DFT results

r²SCAN+D3(BJ) gives H2VO3 (C2/c) (AFM, alternating (001) planes) a volume per atom of 8.2 Å³ per atom.

B1WC predicts that Cu2InGaTe4 (Pmm2) has a theoretical energy band gap of 0.79 eV. As measured, Cu2InGaTe4 (alloy, I-42d) has a band gap of 1.27 eV (film, optical absorption).

GW (G₀W₀@r²SCAN) gives ordered W0.75Mo0.25O3 (I4mm) (+1.2% [100] uniaxial strain) a theoretical smallest direct gap of 1.053 eV and a median of the optical transition energies of 5.195 eV.

PBEsol predicts that Ag2CuAsSe4 (C2) has a theoretical energy band gap of 0.00 eV.

r²SCAN predicts that Sr2Zn3Al5 (P-4m2) (-1.5% biaxial strain in the (110) plane) has a strain energy of 3.523 meV per atom and an avg. in-plane stress (+ = tension) of -1.790 GPa.

PBEsol predicts that In (R-3m) has a density of states N(E) averaged over approximately E_F ± 0.2 eV of 0.469 states/eV per atom and a mean Fermi speed of 12.11 10⁵ m/s.

PBEsol predicts that Zr2MnIr2CuAl2 (P-4m2) (P-4m2 ordering, 33% unlike pairs) has a volume per atom of 14.8 Å³ per atom.

r²SCAN gives HfZrTi2Pd2 (I4/mmm) (I4/mmm ordering, 80% unlike pairs) a ρ of 8.985 g/cc, an average distance from each atom to its closest neighbor of 2.811 Å, a length of lattice vector a of 4.503 Å and a lattice parameter c of 21.08 Å.

r²SCAN+rVV10 gives In2O3 (Cmc21) (+3% biaxial strain in the (001) plane) a theoretical energy band gap of 1.57 eV. In the lab, unstrained In2O3 (Ia-3) shows a band gap of 2.7 eV (300 K, indirect).

EAM (force field) gives Ag8Pb (I4/mmm) a Voigt–Reuss–Hill shear modulus of 18.23 GPa, a Young's modulus (Voigt–Reuss–Hill average) of 51.05 GPa, a c11 of 116.2 GPa, a c12 of 59.72 GPa, a c13 of 80.07 GPa and a c33 of 96.89 GPa.

PBEsol predicts that Pb2Cd2HgSe5 (Cm) has a conduction-band effective mass of 0.27 m_e.

HSE06 gives MnRu5Si4 (P4/mmm) (remark: not the ground state; doubtful) a spin polarization near E_F of 26.93 %.

r²SCAN gives Yb3InN2 (P63/mmc) a volume per atom of 19.3 Å³ per atom.

WC gives Fe3Co2PdNi6 (Pmm2) a net magnetic moment μ of 1.29 μB per atom.

r²SCAN gives Mg2CdZn2Se5 (I-4m2) a formation energy per atom of -1.06 eV/atom.

LDA gives C7H4Br2Se (P21/m) (remark: doubtful) an orientationally averaged effective hole mass (harmonic average) of 2.611 m_e.

MS-PBEl predicts that CoZn (P4/mmm) (remark: doubtful: it relaxed to a cell whose proportions differ from the given one's by over 8%) has a density of states N(E) averaged over approximately E_F ± 0.2 eV of 0.582 states/eV per atom, a mean Fermi speed of 4.154 10⁵ m/s, a spin polarization near E_F of -56.71 % and a largest atomic spin magnetic moment of 1.665 μB.

AM05 predicts that CoNi2Ga (P4/mmm) (-2% biaxial strain in the (001) plane) has a volume per atom of 10.8 Å³ per atom.

PET-OMat-S (machine-learned potential) predicts that VZnGa (P63/mmc) has a formation energy per atom of -0.03 eV/atom.

r²SCAN gives Ag2As2S7 (C2/m) a volume per atom of 24.2 Å³ per atom.

HSE06 gives Sr3ZrTiRuO9 (Amm2) a theoretical energy band gap of 0.00 eV.

r²SCAN predicts that Hf2IrSi2 (P4/mbm) (+3% shear strain between [100] and [001]) has an average distance from each atom to its closest neighbor of 2.505 Å, a shortest bond length from Hf to its first coordination sphere of 2.679 Å and a longest Hf–X distance (X = first-shell neighbor) of 3.273 Å.

r²SCAN gives Ba5Mg (C2/m) a bulk modulus B of 9 GPa.

PBEsol gives Hf4InC2Bi (P-6m2) (with the lattice vectors of Hf4InC2Sb) a density of states N(E) averaged over approximately E_F ± 0.2 eV of 0.287 states/eV per atom.

MACE-MPA-0+D3(BJ) (machine-learned potential) predicts that La2GeBr2 (P-3m1) has a volume per atom of 32.2 Å³ per atom.

SevenNet-0+D3(BJ) (machine-learned potential) gives K2ReF6 (P-3m1) a formation energy per atom of -2.49 eV/atom.

r²SCAN gives Ba2Au4InSi3 (P-4m2) a density of states N(E) averaged over approximately E_F ± 0.2 eV of 0.434 states/eV per atom.

PBEsol+DMFT predicts that Ta7Ni (Im-3m) has a largest persistent d-electron local moment in the paramagnet of 0.106 μB, a largest instantaneous d-electron local moment of 1.093 μB and a m*/m_band of 1.061.

PBEsol predicts that TaNbS5 (Pm) has a density of states N(E) averaged over approximately E_F ± 0.2 eV of 0.561 states/eV per atom.

PBEsol gives IrNi2Si4 (R-3m) a volume per atom of 13.4 Å³ per atom.

HSE06@PBE gives BeO (P42/mnm) a theoretical smallest direct gap of 9.087 eV. Experimentally, BeO (wurtzite, P63mc) has a band gap of 10.6 eV.

r²SCAN+D3(BJ) predicts that Sb2Te3 (P21/m) has a theoretical energy band gap of 0.33 eV. As measured, Sb2Te3 (layered quintuple-layer structure, R-3m) has a band gap of 0.2 eV (scanning tunneling spectroscopy).